Simulation summary

According to vdW-DF2, HgPbSSe (space group P3m1) (external pressure of 2 GPa) has a volume of 33.7 A^3/atom.
At the GGA-PBEsol level, ZnS (space group P63mc) (started as P63mc (form 1)) shows a volume of 19.2 A^3/atom. Experimentally, ZnS (8-layer polytype, P63mc) has a volume of 19.71 Å³/atom (diffraction).
At the PBE+U level, CoBaO₂ (space group P3₁21) shows a volume of 17.1 A^3/atom. In experiments on CoBaO2 (P3121), the volume is 16.62 Å³/atom (diffraction).
At the GGA-PBEsol level, palladium metaarsenate (space group P3̄1m) shows a volume of 10.5 A^3/atom.
At the PET-MAD-S 1.6 (machine-learned potential) level, Al₅As₄Sb (space group I4̄m2) (+1% (001) biaxial strain) shows a volume of 24.4 A^3/atom.
At the DFT-LDA level, YSiGeNbO8 (space group I-4m2) shows a volume of 11.1 A^3/atom.
According to rev-vdW-DF2, wurtzite cadmium sulfide (external pressure of 2 GPa) has a volume of 25.3 A^3/atom. As measured, CdS (P63mc) at ambient pressure has a volume of 25.12 Å³/atom (diffraction).
According to GGA-PBE, TiNb3Co8 (space group P-4m2) has a volume of 12.6 A^3/atom.
According to PET-OMat-S (machine-learned potential), NiPtMn₆N₂ (space group P4/mmm) has a volume of 11.8 A^3/atom.
At the Tersoff (force field) level, Ge5Si7 (space group Cm) shows a volume of 21.1 A^3/atom.
At the SevenNet-0 (machine-learned potential) level, GST (space group Cm) (-1.2% [010] uniaxial strain) shows a volume of 32.2 A^3/atom.
According to r2SCAN+rVV10, Ge₂BiGaSe₅ (space group P3m1) has a volume of 24.3 A^3/atom.
According to SevenNet-l3i5 (machine-learned potential), AlGaIn₂O₆ (space group R3) (+0.75% (112̄0) biaxial strain) has a volume of 11.1 A^3/atom.
At the GGA-PBE level, gray antimony (Sb) (+1.2% (0001) biaxial strain) shows a volume of 32.1 A^3/atom. When unstrained Sb (R-3m) is measured, the volume is 29.99 Å³/atom (78 K, diffraction).
At the MACE-MPA-0 (machine-learned potential) level, Cr₂As (space group P4/nmm) shows a volume of 13.2 A^3/atom. In the lab, it shows a volume of 13.64 Å³/atom (diffraction).
At the GGA-PBEsol level, Co₃Fe (space group Pmm2) (+1% (001) biaxial strain) shows a volume of 10.8 A^3/atom.